Calculated properties

o-LiBH<sub>4</sub> by RPBE (remark: it relaxed far from the starting structure) => a 8.662 Å, b 4.493 Å, unit cell dimension c 6.051 Å
MnIrSn in F-43m by B3LYP => a 6.246 Å [expt.: a = 6.182 Å (diffraction)]
Ti<sub>2</sub>GaN in P6<sub>3</sub>/mmc by revPBE => a 3.027 Å, unit cell dimension c 13.424 Å [expt.: a = 3 Å (hexagonal)]
H<sub>3</sub>PO<sub>4</sub> in P2<sub>1</sub>/c by B3LYP => a 6.004 Å, b 4.855 Å, unit cell dimension c 12.862 Å, angle between the a and c axes 96.77 °